Formation energy, by material and method

TeO2 (P41212): calculated: r²SCAN+rVV10 -1.101 eV/atom; r2SCAN -1.057 eV/atom; HSE06 -0.95 eV/atom | measured: -322.7 kJ/mol, or -1.115 eV per atom (formation enthalpy)
ScAu (Pm-3m): calculated: PBEsol -0.828 eV/atom; HSEsol -0.846 eV/atom; LDA -0.857 eV/atom; RPBE -0.796 eV/atom; rev-vdW-DF2 -0.847 eV/atom; PBE0 -0.808 eV/atom; optB86b-vdW -0.846 eV/atom; B3LYP -0.895 eV/atom | measured: -152 kJ/mol, or -0.789 eV/atom (formation enthalpy)
ZrS2 (P-3m1): calculated: vdW-DF-cx -1.624 eV/atom; PET-MAD-S 1.6+D3(BJ) (machine-learned potential) -1.895 eV/atom; HSE06+D3 -1.75 eV/atom; PBE+D3(BJ) -1.662 eV/atom; LDA -1.77 eV/atom | measured: -577.39 kJ/mol, or -1.9948 eV/atom (formation enthalpy, α, 298 K); -577.4 kJ/mol, or -1.995 eV/atom (formation enthalpy, hexagonal, 298 K); -573 kJ/mol, or -1.98 eV/atom (formation enthalpy, powder, assessed value from the OECD NEA thermochemical review); -135.3 kcal/mol, or -1.956 eV/atom (formation enthalpy, 298 K)
AlAsO4 (P3221): calculated: rSCAN -2.228 eV/atom; SevenNet-l3i5 (machine-learned potential) -1.976 eV/atom; r2SCAN -2.175 eV/atom; SevenNet-l3i5+D3(BJ) (machine-learned potential) -1.988 eV/atom; PBE+D3(BJ) -1.849 eV/atom; PBE -1.906 eV/atom; PBEsol -2.033 eV/atom | measured: -1431.1 kJ/mol, or -2.4721 eV/atom (formation enthalpy, 298.15 K)
phoenicochroite (Pb2CrO5): calculated: PBE -1.579 eV/atom; r²SCAN0 -1.416 eV/atom; r2SCAN -1.671 eV/atom; r²SCAN+rVV10 -1.699 eV/atom; HSE06 -1.372 eV/atom | measured: -1172 kJ/mol, or -1.518 eV/atom (formation enthalpy, 298.15 K, acid solution calorimetry)
orthorhombic Sb2S3: calculated: optB88-vdW -0.375 eV/atom; r2SCAN -0.304 eV/atom; HSE06+D3(BJ) -0.403 eV/atom; SCAN+rVV10 -0.328 eV/atom; PBE -0.266 eV/atom; rVV10 -0.4 eV/atom; r²SCAN+rVV10 -0.291 eV/atom | measured: -151.4 kJ/mol, or -0.3138 eV/atom (formation enthalpy, stibnite, 298.15 K)
NaS2 (I-42d): calculated: RPBE+D3 -0.761 eV/atom; SevenNet-0 (machine-learned potential) -0.575 eV/atom; r²SCAN+rVV10 -0.716 eV/atom; PBE+D3(BJ) -0.742 eV/atom; PBE -0.597 eV/atom; r2SCAN -0.709 eV/atom | measured: -49.2 kcal/mol, or -0.711 eV/atom (formation enthalpy, 298 K); -206 kJ/mol, or -0.7117 eV/atom (formation enthalpy, 298 K); -410 kJ/mol for Na2S4, or -0.71 eV/atom (formation enthalpy, 298.15 K)
HoPO4 (I41/amd): calculated: PBEsol -3.141 eV/atom; PBE0 -3.212 eV/atom; r2SCAN -3.333 eV/atom; revPBE -2.858 eV/atom; PBE -3.026 eV/atom; HSE06 -3.198 eV/atom; PBE+D3 -3.102 eV/atom; LDA -3.432 eV/atom | measured: -1972 kJ/mol, or -3.406 eV/atom (formation enthalpy, powder, 298.15 K, oxide-melt solution calorimetry)
MgCl2·H2O (Pnma): calculated: HSE06 -1.576 eV/atom; r2SCAN -1.652 eV/atom; PBEsol -1.559 eV/atom; r²SCAN+rVV10 -1.698 eV/atom; MACE-MPA-0+D3(BJ) (machine-learned potential) -1.7 eV/atom | measured: -231.03 kcal/mol for MgCl2(H2O)1, or -1.6697 eV/atom (formation enthalpy, 298 K); -966.16 kJ/mol for MgCl2(H2O)1, or -1.6689 eV/atom (formation enthalpy, 298 K)
NaCl-type LaAs: calculated: BEEF-vdW -1.562 eV/atom; PBEsol -1.564 eV/atom; MACE-MPA-0 (machine-learned potential) -1.575 eV/atom; PBE -1.567 eV/atom; r2SCAN -1.838 eV/atom; HSE06 -1.8 eV/atom; the RPA on formation and cohesion (on PBE's orbitals) -1.66 eV/atom; PBE+D3(BJ) -1.58 eV/atom | measured: -73 kcal/mol, or -1.58 eV/atom (formation enthalpy, NaCl structure)
LiClO4 (Pnma): calculated: r²SCAN0 -0.623 eV/atom; PBEsol -0.687 eV/atom; vdW-DF2 -0.527 eV/atom; r²SCAN+D3 -0.687 eV/atom; the RPA on formation and cohesion (on r²SCAN's orbitals) -0.55 eV/atom; PBE -0.555 eV/atom; r2SCAN -0.646 eV/atom; HSE06 -0.557 eV/atom | measured: -380.74 kJ/mol, or -0.65768 eV/atom (formation enthalpy, 298.15 K); -380.7 kJ/mol, or -0.6576 eV/atom (formation enthalpy, 298 K); -92 kcal/mol, or -0.665 eV/atom (formation enthalpy)
Na3WO3N (Pmn21): calculated: r²SCAN+rVV10 -1.79 eV/atom; r2SCAN -1.786 eV/atom | measured: -1360 kJ/mol, or -1.76 eV/atom (formation enthalpy, high-temperature calorimetry)
TlCuS (P4/nmm): calculated: rVV10 -0.295 eV/atom; r²SCAN+rVV10 -0.335 eV/atom; LDA -0.299 eV/atom; HSE06+D3 -0.329 eV/atom; r2SCAN -0.337 eV/atom | measured: -88.31 kJ/mol, or -0.3051 eV/atom (formation enthalpy, 298 K, EMF of cells with a Cu+ solid electrolyte)
GdNi (Cmcm): calculated: LDA -0.411 eV/atom; r²SCAN+rVV10 -0.311 eV/atom; AM05 -0.369 eV/atom; PBE -0.41 eV/atom; optB86b-vdW -0.434 eV/atom; HSE06+D3 -0.367 eV/atom; PBE0 -0.315 eV/atom; PBEsol -0.394 eV/atom | measured: -60 kJ/mol, or -0.31 eV per atom (formation enthalpy, by direct synthesis calorimetry); -60.6 kJ/mol, or -0.314 eV/atom (formation enthalpy, powder, direct synthesis calorimetry)
zinc-blende InAs: calculated: r2SCAN -0.39 eV/atom; vdW-DF-cx -0.179 eV/atom; PBE -0.244 eV/atom; PBEsol -0.199 eV/atom; PBE0 -0.366 eV/atom; r²SCANh -0.42 eV/atom; LDA -0.205 eV/atom; BEEF-vdW, with its ensemble's spread -0.231 eV/atom | measured: -57.7 kJ/mol, or -0.299 eV/atom (formation enthalpy, ZnS type, 298 K); -58.6 kJ/mol, or -0.304 eV/atom (formation enthalpy, 298 K); -13.5 kcal/mol, or -0.293 eV/atom (formation enthalpy, 298 K)
WS2 (P63/mmc): calculated: PET-OMAD-S+D3(BJ) (machine-learned potential) -1.025 eV/atom; vdW-DF -0.918 eV/atom; SevenNet-l3i5+D3(BJ) (machine-learned potential) -0.966 eV/atom; PET-MAD-S 1.6+D3(BJ) (machine-learned potential) -1.011 eV/atom; LDA -1.037 eV/atom; rev-vdW-DF2 -0.992 eV/atom; MACE-MPA-0+D3(BJ) (machine-learned potential) -0.957 eV/atom; r²SCAN+rVV10 -0.971 eV/atom | measured: -259.41 kJ/mol, or -0.89619 eV/atom (formation enthalpy, 298 K); -259.4 kJ/mol, or -0.8962 eV/atom (formation enthalpy, hexagonal, 298 K); -62 kcal/mol, or -0.896 eV/atom (formation enthalpy, 298 K)